First-principles data

[r2SCAN+D3(BJ)] Ga2TeSe [P-6m2], neutral Se interstitial, 32-atom cell, from the pure elements (remark: doubtful): defect formation enthalpy ΔHf = 0.86 eV
[PBEsol] tetragonal scheelite bismuth vanadate, indium atom occupying a bismuth lattice site (In_Bi), substituted fraction x = 1/4: substitution energy E_sub = 0.02 eV
[revTPSS] CO₄Si [I4₁md]: calculated largest energy gap near the Fermi level = 5.235 eV, calculated E_gap (HOMO-LUMO) = 5.235 eV
[PBE+D3(BJ)] I₂MgO₆ [P3]: unit-cell parameter a = 5.611 Å, theoretical density = 4.894 g/cc, average interlayer spacing = 4.656 Å
[HSE06@PBE] epsilon-indium sulfide, (101̄1) facet, thickness t = 8.2 Å: valence band maximum below the vacuum level = 7.35 eV
[PBEsol] In2NSb [R3m], (11-20) surface, 7.8 Å film: average nearest-neighbor distance = 2.312 Å, slab thickness between the outermost nuclei = 7.509 Å, separation of the closest pair of atoms = 2.106 Å
[PBE] InN₄Sc₂Y [I4̄m2], neutral indium vacancy (V_In), 32-atom supercell (remark: doubtful): total magnetic moment per cell = 0.340 Bohr magnetons, maximum local spin moment = 0.086 Bohr magnetons
[LDA] ordered Zr₀.₅Ti₀.₅Ge₀.₅Si₁.₅ [C2]: unit-cell parameter a = 4.940 Å, length of lattice vector b = 8.439 Å, c lattice constant = 5.009 Å, theoretical density = 5.407 g/cc, average nearest-neighbor distance = 2.590 Å, β (conventional cell) = 119.5 deg
[r2SCAN+rVV10] B₂ReTi₂ [P4/mbm], tungsten atom occupying a rhenium lattice site (W_Re), substituted fraction x = 1/6: mean density of states in a window of roughly ±0.4 eV centred on EF = 0.287 states/eV per atom
[r2SCAN+D4] BiInSe₂Te [R3m], 2D sheet, thickness 1 layer: EA = 4.82 eV
[PBEsol] B₄TaZr [P6/mmm], tungsten atom occupying a zirconium lattice site (W_Zr), substituted fraction x = 1/4: mean density of states in a window of roughly ±0.4 eV centred on EF = 0.280 states/eV per atom
[MACE-MPA-0+D3(BJ) (machine-learned potential)] Hf2TiS6 [C2/m]: average volume per atom = 20.7 Å³/atom
[PBE] CsCl-type nickel monoaluminide, (110) facet, thickness t = 12.3 Å: mean density of states in a window of roughly ±0.2 eV centred on EF = 0.493 states/eV per atom
[r2SCAN] ordered Sc₀.₆Al₀.₄N [I4/mmm]: hole conductivity effective mass (directional harmonic mean) = 0.346 m_e
[SevenNet-l3i5+D3(BJ) (machine-learned potential)] ordered Hf₀.₅Zr₀.₅Se₀.₅S₂.₅ [Pm]: compression modulus = 30 GPa
[revPBE+D3] ordered Mg₀.₅Cd₀.₅I₂ [P2₁/m] (remark: doubtful): hole conductivity effective mass (directional harmonic mean) = 1.466 m_e
[PBEsol] PtSi₂Zr [Pmn2₁]: E_f = -0.79 eV per atom
[PBE] θ-alumina [C2/m], (001) facet, thickness t = 22.0 Å: average nearest-neighbor distance = 1.789 Å, slab thickness between the outermost nuclei = 20.93 Å, separation of the closest pair of atoms = 1.716 Å
[r2SCAN0] N₃PSn [Amm2]: calculated largest energy gap near the Fermi level = 3.692 eV, calculated E_gap (HOMO-LUMO) = 3.692 eV
[r2SCAN+rVV10] alpha-Sr2VO4 [I4/mmm], (001) surface, 18.8 Å film: net magnetic moment μ = 0.14 μB per atom
[r2SCAN+rVV10] MnP-type WP [Pnma], (001) surface, 12.5 Å film (remark: doubtful: it includes the strain energy of another functional's geometry): surface energy per unit area = 2.65 J m-2
[r2SCAN+rVV10] C49-titanium disilicide, (001) facet, thickness t = 8.9 Å (remark: doubtful: it includes the strain energy of another functional's geometry): surface energy per unit area = 1.92 J m-2
[PBEsol] CoNiPd, (112̄0)-oriented film, ca. 8 Å thick, outermost palladium exchanged for indium: E_vac − EF = 4.31 eV
[r2SCAN+rVV10] AlBN₂ [Amm2]: frequency of the highest optical mode at Γ in the computed cell = 1335 cm^-1
[PBE] H₂O₆V₂Zr, neutral hydrogen vacancy (Vac_H) in a sheet, relative to the pure elements, supercell of 33 atoms: defect formation enthalpy ΔHf = 0.44 eV
[SevenNet-0 (machine-learned potential)] hübnerite (manganese tungstate), (001) facet, thickness t = 7.5 Å: surface energy per unit area = 0.92 J m-2
[r2SCAN] ordered Ta₀.₅Nb₀.₅MoP₂ [Amm2], tungsten atom occupying a molybdenum lattice site (W_Mo) (site 1 of 2), substituted fraction x = 1/6: unit-cell parameter a = 3.277 Å, length of lattice vector b = 6.490 Å, c lattice constant = 11.39 Å, mean distance between the dopant and its 6 nearest neighbours = 2.476 Å, ΔV_atom/V_atom = -0.019 %
[PBE] N₅ScV₄ [P4/mmm], neutral nitrogen vacancy (Vac_N) (3-fold site), relative to the pure elements, supercell of 30 atoms: defect formation enthalpy ΔHf = 3.05 eV
[MACE-MPA-0 (machine-learned potential)] thortveitite-type lutetium pyrosilicate: average volume per atom = 12.7 Å³/atom [experiment: volume = 12.51 Å³/atom (293 K, diffraction)]
[PET-OMAD-S+D3(BJ) (machine-learned potential)] I₆PbSn [R3], 2D sheet, thickness 1 layer: cleavage energy = 0.39 J m-2
[r2SCAN] FeB-type hafnium monosilicide, (001) facet, thickness t = 7.8 Å: mean density of states in a window of roughly ±0.2 eV centred on EF = 0.697 states/eV per atom
[r2SCAN] BrCs₄P [R3̄m], (112̄0) facet, thickness t = 6.2 Å: calculated band gap Eg = 0.32 eV